{"compound": "Nb2RuAl3", "space_group": "P6_3/mmc", "method": "DFT (PBEsol)", "V/N [Å³ per atom]": 15}
{"compound": "In6Ga4As5P3Sb2", "space_group": "Cm", "method": "SevenNet-l3i5+D3(BJ) (machine-learned potential)", "V/N [Å³ per atom]": 26}
{"compound": "Cr3TeSe8", "space_group": "P-3m1", "method": "rev-vdW-DF2", "V/N [Å³ per atom]": 22}
{"compound": "Mg3Ga2Al", "space_group": "Ibam", "method": "DFT (PBEsol)", "V/N [Å³ per atom]": 20}
{"compound": "Hf4Mn2Fe3Co3", "space_group": "P-1", "method": "DFT (r2SCAN)", "remark": "doubtful", "V/N [Å³ per atom]": 15}
{"compound": "chalcopyrite CuGaSe2", "measured": "volume 21.76 Å³/atom (293 K, diffraction)", "method": "DFT (r2SCAN)", "V/N [Å³ per atom]": 22}
{"compound": "Co7Ga3", "space_group": "C2/m", "method": "DFT (r2SCAN)", "V/N [Å³ per atom]": 12}
{"compound": "V7W2Mo2", "space_group": "C2/m", "method": "DFT (PBEsol)", "V/N [Å³ per atom]": 14}
{"compound": "La2Os4Ga3CuC2", "space_group": "I4mm", "method": "DFT (r2SCAN)", "V/N [Å³ per atom]": 16}
{"compound": "La8As4SbP3", "space_group": "I4/mmm", "method": "DFT (PBEsol)", "V/N [Å³ per atom]": 28}
{"compound": "ordered Hf0.5Zr0.5CoNiIn", "space_group": "P-4m2", "method": "BEEF-vdW", "remark": "doubtful", "V/N [Å³ per atom]": 16}
{"compound": "Mg2ZrTi", "space_group": "P4mm", "method": "DFT (PBEsol)", "V/N [Å³ per atom]": 21}
{"compound": "RuIr2Cu2Al4", "space_group": "I-4m2", "method": "SevenNet-0 (machine-learned potential)", "V/N [Å³ per atom]": 16}
{"compound": "MgWO4", "space_group": "I4_1/a", "measured": "MgWO4 (P2/c): volume 11.00 Å³/atom (diffraction)", "method": "DFT (PBEsol)", "V/N [Å³ per atom]": 11}
{"compound": "SnMoS3Se", "space_group": "C2/m", "method": "r2SCAN+rVV10", "V/N [Å³ per atom]": 21}
{"compound": "ZnCdO2", "space_group": "Cm", "method": "DFT (PBEsol)", "V/N [Å³ per atom]": 14}
{"compound": "La3ZnIn2", "space_group": "P-3m1", "method": "DFT (r2SCAN)", "V/N [Å³ per atom]": 30}
{"compound": "ordered Hf0.5Zr0.5W2", "space_group": "F-43m", "method": "hybrid DFT (HSE06)", "V/N [Å³ per atom]": 18}
{"compound": "HgZn2Te3", "space_group": "Imm2", "method": "Stillinger-Weber (force field)", "V/N [Å³ per atom]": 30}
{"compound": "MgHg2ZnTe4", "space_group": "P-4m2", "method": "MACE-MPA-0 (machine-learned potential)", "V/N [Å³ per atom]": 35}
{"compound": "Cs3K3Te2SSe3", "space_group": "R3", "method": "DFT (PBEsol)", "V/N [Å³ per atom]": 40}
{"compound": "PbAl2TiO6", "space_group": "C2/c", "method": "DFT (r2SCAN)", "V/N [Å³ per atom]": 13}
{"compound": "HfTiMoCo", "space_group": "F-43m", "method": "DFT (PBEsol)", "V/N [Å³ per atom]": 15}
{"compound": "ordered Cd0.6Hg0.4S0.2Te0.8", "space_group": "R3m", "method": "Stillinger-Weber (force field)", "V/N [Å³ per atom]": 32}
{"compound": "ZrPdSn", "space_group": "Pnma", "measured": "ZrPdSn (F-43m): volume 21.05 Å³/atom (diffraction)", "method": "MACE-MPA-0 (machine-learned potential)", "remark": "doubtful: it relaxed to a cell whose proportions differ from the given one's by over 8%", "V/N [Å³ per atom]": 19}
{"compound": "Sb2Se3", "space_group": "C2/m", "measured": "Sb2Se3 (Pnma): volume 26.92 Å³/atom (diffraction)", "method": "r2SCAN+D3(BJ)", "V/N [Å³ per atom]": 27}
{"compound": "MgMn5Se6", "space_group": "P-62m", "method": "DFT (r2SCAN)", "V/N [Å³ per atom]": 24}
{"compound": "CuSnO3", "space_group": "R-3", "method": "DFT (PBEsol)", "V/N [Å³ per atom]": 11}
{"compound": "ZrTa2MoS8", "space_group": "Pmm2", "method": "r2SCAN+D3(BJ)", "V/N [Å³ per atom]": 20}
{"compound": "In6Al2PtO8", "space_group": "Fm-3m", "method": "DFT (PBEsol)", "V/N [Å³ per atom]": 14}
{"compound": "CaLaCuTe3", "space_group": "P21/m", "method": "MACE-MPA-0 (machine-learned potential)", "V/N [Å³ per atom]": 32}
{"compound": "MgCdTaPd9", "space_group": "I4/mmm", "method": "DFT (PBEsol)", "V/N [Å³ per atom]": 15}